First-principles data

Sr3MgNb2O9 (P-3m1), +1% uniaxial strain along [11-20] | DFT-PBE (remark: doubtful) | orientationally averaged effective hole mass (harmonic average): 1.286 m₀
tetragonal Cu₂HfSe₄Zn (I4̄2m) | DFT-PBE (remark: doubtful) | conduction-band effective mass: 0.56 m₀
tetragonal AlLaS₃ (I4̄m2) | DFT-PBEsol | ρ: 3.428 g cm⁻³ | average distance from each atom to its closest neighbor: 2.508 Å | unit-cell edge length a: 3.962 Å | unit-cell edge length c: 16.18 Å | mean radius of the first coordination shell around the sulfur site: 2.557 Å
cubic Mn₂Se₄Zn (Fd3̄m) | DFT-PBE | magnetization M: 1.1 Bohr magnetons per atom
cubic ClCu (Fm3̄m) | DFT-PBEsol (remark: without LO-TO splitting) | maximum zone-center phonon frequency (no LO-TO splitting): 52 1/cm; vs measured: ClCu (F-43m): highest zone-centre phonon = 173 cm⁻¹ (single crystal, 80 K, Raman)
tetragonal Mg₃S₂Se (I4̄m2) | DFT-PBEsol | ρ: 2.525 g cm⁻³ | average distance from each atom to its closest neighbor: 2.472 Å | unit-cell edge length a: 4.066 Å | unit-cell edge length c: 17.18 Å | ⟨d⟩ from the Mg site to its 4 NNs: 2.488 Å
MnHg2Pb2 (Fmmm) | DFT-PBE (remark: doubtful: it includes the strain energy of another functional's geometry) | E_form: 0.2 eV per atom
cubic AgAu₃Mn₄O₁₂ (Im3̄) | PBE+U | mean atomic volume: 11 Å3/atom